DFT results

According to PBE+D3(BJ), t-BaSnF₄ (under biaxial strain of -2.4% in the (001) plane) has a calculated bandgap of 3.47 eV.
At the DFT-PBEsol level, NaAu₄Bi₂ (#166) shows a V/N of 22.6 Å³/atom.
At the DFT-PBEsol level, Ni (#225) (↑↓↑↓ spin stacking of (001) planes) (remark: doubtful) shows a near-Fermi-level density of states (DOS, window half-width ≈ 0.4 eV) of 2.107 states/eV per atom.
According to DFT (LDA), NbW₃S₈ (#8) (uniaxial strain ε = -1% along [010]) has a near-Fermi-level density of states (DOS, window half-width ≈ 0.4 eV) of 0.309 states/eV per atom.
According to MACE-MPA-0 (machine-learned potential), V₂SiN₂S₂ (#187) (-2.4% (0001) biaxial strain, out-of-plane dimension fixed) has a strain energy per atom of 19.19 meV/atom and an average in-plane stress (σ_xx + σ_yy)/2 (tensile > 0) of -11.92 GPa.
According to DFT-PBEsol, Si₇Ge₃Sn₄ (#44) (+1.5% [010] uniaxial strain, lateral dimensions fixed) has a near-Fermi-level density of states (DOS, window half-width ≈ 0.4 eV) of 0.109 states/eV per atom, a strain energy per atom of 1.885 meV/atom and a uniaxial stress σ (positive in tension) of 1.689 GPa.
When unstrained Al2Cu (I4/mcm) is measured, the volume is 14.96 Å³/atom (diffraction). At the EAM (force field) level, fluorite-type Al₂Cu (under biaxial strain of -1.5% in the (001) plane) shows a V/N of 14.9 Å³/atom.
At the DFT-r2SCAN level, Mg4ReN4 (P-43m) shows a net spin moment of 0.33 μB/atom.
At the PET-OMat-S (machine-learned potential) level, YScInN₃ (#164) (P3̄m1 site ordering, fraction of unlike pairs = 0%) shows a V/N of 13.1 Å³/atom.
At the DFT-PBE level, Co₄Ti₄Ge₇ (#139) shows a highest spin moment of any atom of 0.000 μB.
According to DFT-PBEsol, Hf₂TiN₃ (#12) has a unit-cell edge length a of 13.62 Å, a b-axis length of 3.124 Å, a lattice parameter c of 6.233 Å, a density of 11.51 g/cm^3, a ⟨d_NN⟩ of 2.168 Å and a β angle of the conventional unit cell of 103.4 deg.
According to DFT-PBE, AgAl3 (Cmmm) (on the lattice of CuAl3) has a ⟨d_NN⟩ of 2.746 Å and an average of the 12 shortest interatomic distances from the Ag site of 2.774 Å.
At the rev-vdW-DF2 level, h-BN (#194) (under biaxial strain of -2.25% in the (0001) plane) shows a minimum optical phonon frequency ω_min at the Γ point (imaginary modes negative) of 36.51 cm⁻¹.
According to DFT-PBE, Pb₂RuSnO₆ (#123) has a net spin moment of 0.15 μB/atom.
At the LDA (VWN) level, Ir11Ni (P-6m2) (at 6 GPa) shows a near-Fermi-level density of states (DOS, window half-width ≈ 0.4 eV) of 1.258 states/eV per atom.
According to GW (G0W0 from PBE), LiCaSb (#129) (under biaxial strain of +3% in the (001) plane) has a calculated bandgap of 1.77 eV.
At the CHGNet 0.3.0 (machine-learned potential) level, WMo (Cmme) shows a V/N of 16.1 Å³/atom.
At the LAK level, In₄N₃Sb (#156) (at 2 GPa) shows a near-Fermi-level density of states (DOS, window half-width ≈ 0.2 eV) of 0.197 states/eV per atom.
According to PET-OMAD-S (machine-learned potential), CdZnTe₂ (#156) has a Voigt–Reuss–Hill shear modulus of 17.28 GPa, a Hill-averaged Young's modulus of 45.71 GPa, a C11 of 64.64 GPa, a C12 of 33.47 GPa, a C13 of 26.60 GPa and a C33 of 85.18 GPa.
At the DFT-PBEsol level, Li₂VNbSe₆ (#83) shows a density of 4.998 g/cm^3, a ⟨d_NN⟩ of 2.529 Å, a unit-cell edge length a of 6.511 Å, a lattice parameter c of 4.950 Å and an average of the 6 shortest interatomic distances from the V site of 2.454 Å.
At the PET-MAD-S 1.6 (machine-learned potential) level, BaZrSb₆ (#12) shows a minimum optical phonon frequency ω_min at the Γ point (imaginary modes negative) of -61.66 cm⁻¹.
At the DFT-r2SCAN level, GeCSi2O8 (P3) (at 15 GPa) shows a calculated min. direct gap of 5.226 eV.
According to DFT (LDA), TaW₃Si₈ (#12) (+3% [100] uniaxial strain, lateral dimensions fixed) has a near-Fermi-level density of states (DOS, window half-width ≈ 0.4 eV) of 0.230 states/eV per atom.
At the rSCAN level, VMoN₂ (#164) shows a near-Fermi-level density of states (DOS, window half-width ≈ 0.2 eV) of 0.472 states/eV per atom and an average v_F of 4.935 10⁵ m/s.
At the HSE06@PBE level, Cd₃F₂Br₂Cl₂ (#69) shows a calculated bandgap of 3.55 eV.
At the MACE-MPA-0+D3(BJ) (machine-learned potential) level, Al6Se5S (Cm) shows a minimum optical phonon frequency ω_min at the Γ point (imaginary modes negative) of 65.83 cm⁻¹.
At the PET-OMat-S+D3(BJ) (machine-learned potential) level, Ga₄Te₂SeS (#156) shows a minimum optical phonon frequency ω_min at the Γ point (imaginary modes negative) of 17.41 cm⁻¹.
In experiments on GeO2 (P42/mnm), the volume is 9.23 Å³/atom (diffraction). At the DFT-PBEsol level, rutile GeO2 (P42/mnm) shows a V/N of 9.7 Å³/atom.
According to DFT-PBEsol, Ba₂Zr₂Ti₃O₁₂ (#148) has a V/N of 12.6 Å³/atom.
At the RPBE level, PtPd₂NiGe₄ (#6) (under biaxial strain of -0.75% in the (001) plane) shows a near-Fermi-level density of states (DOS, window half-width ≈ 0.2 eV) of 0.339 states/eV per atom.
According to RPBE, Sr₂HfRuO₆ (#87) (under biaxial strain of -2% in the (100) plane) has a near-Fermi-level density of states (DOS, window half-width ≈ 0.2 eV) of 0.277 states/eV per atom, a spin polarisation in the vicinity of the Fermi level of -98.52 %, a highest spin moment of any atom of 1.364 μB, a strain energy per atom of 10.32 meV/atom and an average in-plane stress (σ_xx + σ_yy)/2 (tensile > 0) of -6.342 GPa.
At the DFT-PBEsol level, LiMg₇ (#187) shows a V/N of 22.0 Å³/atom.